Formula, Symmetry, System, Functional, Remark, Result, measured
InCo2Y, No. 51, -, MACE-MPA-0 (machine-learned potential), -, atomic volume 18.0 Å3/atom, -
Rh3ScY2, -, "slab cut parallel to the (010) plane, about 14 Å thick ({110} on the underlying cubic axes), with Pt for the outermost Rh", optB88-vdW, -, workfunction 3.58 eV, -
Mg4Au2In, R-3m, "neutral Mg vacancy (10-fold site), 28-atom cell, from the pure elements", DFT-HSE06, doubtful: it includes the strain energy of another functional's geometry, ΔEf 0.54 eV, -
Ag2Pd6Pt, No. 12, "(100) surface plane, 4.1 Å film", DFT-HSE06, -, computed energy gap 0.00 eV, -
Pt4Ag, C2/m, "(001) surface, 17.9 Å film", DFT-r2SCAN, -, surface energy σ 2.08 J/m2, -
ordered Pd2ZnSn0.5Ge0.5, No. 123, "neutral V(Pd) center, 32-atom cell", DFT-PBEsol, -, electronic density of states near the Fermi level (within about 0.4 eV) 0.379 states/eV per atom, -
Pb4IrCo3Nb4, No. 215, -, SevenNet-0 (machine-learned potential), -, polycrystalline shear wave velocity 1.375 km/s; Debye temperature from elastic constants 173.5 K, -
AgMn2Hf3, No. 123, "Zn(Ag) center, 1 in 4", DFT-PBEsol, -, ΔE_sub -0.06 eV, -
HfLi2Na2O4, No. 2, -, HSE12, -, median energy of optical transitions 11.08 eV, -
Zr3Ti3Ge2Si, P-62m, -, PET-OMat-S (machine-learned potential), -, polycrystalline shear modulus in the Voigt-Reuss-Hill approximation 68.49 GPa; modulus of elasticity (Hill average) 173.9 GPa; C11 209.6 GPa; C12 85.12 GPa; C13 91.55 GPa; C33 177.6 GPa, -
AgYSe2, No. 19, -, DFT-HSE06, -, atomic volume 25.0 Å3/atom, -
Cd3HgO4, Pmn21, "(110) surface, 9.6 Å film", HISS, -, E_vac − E_CBM 5.08 eV, -
V2KCl6, No. 162, -, DFT (LDA), -, magnetization M 0.56 Bohr magnetons per atom, -
Ni2ZrSi2, No. 139, -, DFT-r2SCAN, -, a 3.751 Å; lattice constant c 9.639 Å; density ρ 6.484 g cm⁻³; avg. NN distance rNN 2.381 Å; shortest interatomic distance d_min 2.252 Å, "a = 3.75, c = 9.68 Å (diffraction)"
Al4Pd2Sc3, No. 174, -, DFT (LDA), -, computed energy gap 0.00 eV, -
ordered PbS0.5Se0.5, No. 141, "(110) surface plane, 10.6 Å film", DFT-r2SCAN, -, avg. NN distance rNN 2.883 Å; slab thickness d between the centres of the outermost atoms 8.623 Å; shortest interatomic distance d_min 2.823 Å, -